[LDA] NbTiSiGe (space group Pm): formation enthalpy = -0.62 eV per atom
[PET-MAD-S 1.6 (machine-learned potential)] monoclinic NbMo3C2N2 (space group Pm), -1.6% biaxial strain in the (010) plane: total energy per atom referenced to zero strain = 11.14 meV per atom, avg. in-plane stress (+ = tension) = -10.58 GPa
[r2SCAN] orthorhombic disilicon dinitride oxide (space group Cmc21) (remark: without LO-TO splitting): highest optical phonon frequency at Γ = 1081 cm^-1
[GFN1-xTB (tight binding)] rhombohedral CoNi4Si10 (space group R-3m) (remark: without LO-TO splitting): highest optical phonon frequency at Γ = 342 cm^-1
[PBE] hexagonal boron nitride, -2.4% uniaxial strain along [11-20], other dimensions held: calculated energy gap = 3.61 eV [experiment: unstrained BN (hexagonal, P63/mmc): band gap = 6.4 eV (approximate)]
[r2SCAN] Cd5ZnO6 (space group P-3m1), at 5 GPa: unit-cell edge length a = 3.248 Å, lattice constant c = 16.04 Å, crystal density = 8.198 g cm⁻³, ⟨dNN⟩ = 2.290 Å, shortest Zn–neighbor distance in the first coordination shell = 2.182 Å, maximum first-shell Zn–neighbour separation r_max = 2.182 Å
[rev-vdW-DF2] trigonal Ca2Bi2Se5 (space group P-3m1), on the lattice of Pb2Bi2Se5: ⟨dNN⟩ = 2.938 Å, ⟨d⟩ from the Ca site to its 6 NNs = 2.981 Å
[PET-OMat-S (machine-learned potential)] pyrite-type germanium oxide, at 3 GPa: mean atomic volume = 8.9 Å³/atom [experiment: GeO2 (P42/mnm) at ambient pressure: volume = 9.23 Å³/atom (diffraction)]
[SCAN] cubic aluminium nitride (space group F-43m): mean atomic volume = 10.4 Å³/atom [experiment: AlN (P63mc): volume = 10.43 Å³/atom (diffraction)]
[LDA] orthorhombic NiW (space group Pmm2), -1% biaxial strain in the (001) plane: near-Fermi-level density of states (DOS, window half-width ≈ 0.2 eV) = 0.905 states/eV per atom
[WC] Pb7SiC8 (space group P3m1): near-Fermi-level density of states (DOS, window half-width ≈ 0.4 eV) = 0.216 states/eV per atom
[PBE] rhombohedral Li4PdCdGa2 (space group R3m): near-Fermi-level density of states (DOS, window half-width ≈ 0.2 eV) = 0.324 states/eV per atom